optB88-vdW predicts that Ti5Te in Cmmm (at 8 GPa) has a D(E) averaged from about 0.2 eV below to about 0.2 eV above E_F of 1.398 states/eV per atom.

GGA-PBEsol gives Ag4NaBr5 in I4/mmm (-1.6% biaxial strain in the (001) plane) a calculated band gap of 0.6 eV.

r²SCAN predicts that Ga2AlPAs2 in I-4m2 has a formation enthalpy of -0.5 eV atom⁻¹.

vdW-DF gives SrAlAuS3 in Cmcm a m_e* of 0.32 m_e.

HSE gives Ni3Pd in Fmmm a magnetic moment of 0.8 μB/atom. In the lab, Ni0.75Pd0.25 (alloy, Fm-3m) shows a saturation moment per atom of 0.59 μB.

DFT-LDA gives HgP2 in P-3m1 (remark: doubtful: it relaxed to a cell whose proportions differ from the given one's by over 8%) a formation enthalpy of 0.1 eV atom⁻¹.

r²SCAN gives Al5CuCo in Cm a cell volume per atom of 14 A^3/atom.

HSE predicts that GaAl2N3 in I-4m2 (at 3 GPa) has a calculated band gap of 4.5 eV. When GaAl2N3 (alloy, P63mc) is measured, the band gap is 4.87 eV (film, optical transmittance and reflectance).